Simulation summary

DFT (r2SCAN) predicts that W2ReOs4BeB2 [P4/mbm] (wavelength: 633, thickness: 10) has a least plasma energy over polarisations of 2.00 eV, a ratio of the second-greatest to the greatest of the three principal plasma energies of 0.33, a reflectance at 633 nm of 54 %, a plasmonic quality −ε1/ε2 at 633 nm of 0.00, a lightness L* of 78 and a redness a* of 0.00. DD-r²SCANH with spin-orbit coupling gives LiYS2 [P3m1] an excess of the least direct gap over the band gap by DD-r2SCANH of 0.71 eV. DFT (r2SCAN) gives NaBiCr2O8 [I-4m2] a net moment of 0.00 μB/atom. r²SCAN+rVV10 predicts that Ca3BiBr3 [Pm-3m] has a density of 4.14 g/cm³, an energy above competing phases of 19 meV/atom and a cohesive energy of 3.81 eV/atom. r²SCAN+rVV10 gives In2Te3 [Pmmn] a volume of 36.2 Å³/atom. Measurements on In2Te3 (F-43m) find a volume of 35.18 Å³/atom (diffraction). r²SCAN+rVV10 gives ordered Mg0.625Hg0.375 [P6_3/mcm] a density of 7.10 g/cm³, an energy above competing phases of 3 meV/atom, a cohesive energy of 1.64 eV/atom and a states at Fermi level of 0.28 per eV per atom. r²SCAN+D4 predicts that AlO(OH)·H2O [P2_1] has a net moment of 0.00 μB/atom. DFT (r2SCAN) predicts that YNiSi [P6_3/mmc] has a width of the hyperbolic range of photon energy of 0.00 eV, a chroma C* of 22, a lightness L* of 82, a redness a* of -4, a yellowness b* of 21 and a least plasma energy over polarisations of 3.16 eV. DFT (r2SCAN) gives Sr2MgNi3N3 [Amm2] a volume of 16.0 Å³/atom. r²SCAN+rVV10 gives Li7NBr4 [Immm] a net moment of 0.00 μB/atom. DFT (PBE) predicts that Ta2Ru3RhB4 [P1] has an energy of formation of -0.52 eV/atom. r²SCAN+rVV10 predicts that HgBN [Pma2] has a volume of 16.4 Å³/atom. r²SCAN, from the optical spectrum predicts that CuSe [P4/nmm] (wavelength: 633, thickness: 10) has a plasma energy of the free electrons of 4.57 eV. DFT (r2SCAN) predicts that Lu2Fe2Ga [Immm] has a density of 9.64 g/cm³, a cohesive energy of 4.35 eV/atom and a states at Fermi level of 0.619 per eV per atom. DFT (r2SCAN) predicts that LiI3·2H2O [P1] has an electronic permittivity of 4.21. DFT (r2SCAN) gives Ba3Mg8Ge6 [I4/mmm] a density of 4.07 g/cm³, an energy above competing phases of 4 meV/atom, a cohesive energy of 3.05 eV/atom and a states at Fermi level of 0.05 per eV per atom.